Simulation summary

## ordered In0.25Ga0.75N (P3m1, trigonal), biaxial ε∥ = -0.5%, (0001) plane
PBE0@PBE results
theoretical bandgap energy: 2.27 eV
expt.: In0.25Ga0.75N (alloy, P63mc): band gap 2.55 eV (film, 105 nm, 295 K, optical transmission)